Computed values

compound	symmetry	system	theory	result	lab value
indium gallium aluminum phosphide In<sub>2</sub>GaAlP<sub>4</sub>	P3m1, trigonal	Hg replacing Al, on 1 of 4 sublattice sites	r2SCAN meta-GGA	calculated largest eigenvalue gap in the neighborhood of the Fermi level 0.997 eV; calculated occupied-unoccupied gap 0.000 eV	undoped Al0.25Ga0.25In0.5P (alloy, F-43m): band gap = 2.25 eV (disordered alloy, at direct-indirect crossover composition)
CuInSe2	P-4m2	neutral He interstitial, 32-atom cell, from the pure elements	DFT (PBEsol)	ΔE$_{f}$ 0.64 eV	-
trigonal CdS$_{3}$Zn$_{2}$	P3m1, no. 156	neutral Zn vacancy defect (site 1 of 4), 36-atom cell, from the pure elements	DFT (PBE)	ΔE$_{f}$ 4.00 eV	-
ZrSiO4	-	(001) film, about 8 Å thick	DFT (PBEsol)	IP 7.43 eV	-
tetragonal GeO$_{4}$Sn	I4$_{1}$md, no. 109	neutral O vacancy defect (next to 1 Ge and 2 Sn), 36-atom cell	DFT (PBE)	calculated largest eigenvalue gap in the neighborhood of the Fermi level 1.114 eV; calculated occupied-unoccupied gap 1.114 eV	-
WC-type tantalum carbide	-	-	PET-MAD-S 1.6 (machine-learned potential)	highest phonon frequency at q = 0 for the cell used in the calculation 557.5 cm⁻¹	-
orthorhombic strontium zinc oxide (SrZnO$_{2}$)	Pnma, no. 62	(001) face, 16.9 Å film	DFT (PBEsol)	mean distance to the closest neighbouring atom 2.075 Å; slab thickness between the outermost nuclei 15.58 Å; min. internuclear distance 1.871 Å	-
monoclinic MoO$_{6}$W	Pm, no. 6	2D form, 1 layer	r2SCAN+rVV10	calculated lowest direct band-gap energy E$_{dir}$ 2.466 eV	-
(11$\bar{2}$0)-oriented rhombohedral NiPt surface	R$\bar{3}$m, no. 166	9.5 Å film	DFT (PBE)	density of electronic states g(E) within roughly 0.2 eV on either side of the Fermi level 1.601 states/eV per atom; spin polarisation in the vicinity of the Fermi level -64.56 %; maximum atom-resolved spin moment 0.892 Bohr magnetons	-
monoclinic FeNbSe$_{4}$	Cm, no. 8	2D form, 1 layer	PBE+D3(BJ)	heat of formation -0.47 eV atom⁻¹	-
(100)-oriented titanium dioxide-II surface	-	9.1 Å film	HSE06 hybrid DFT	calculated VBM–CBM gap 3.95 eV	TiO2 (Pbcn): band gap = 3.18 eV (powder, nanostructure, valence-loss EELS and UV-VIS diffuse reflectance)
monoclinic zinc sulfide (ZnS)	Cm, no. 8	-	DFT (PBE)	unit cell dimension a 6.667 Å; length of lattice vector b 3.849 Å; c-axis length 19.02 Å	-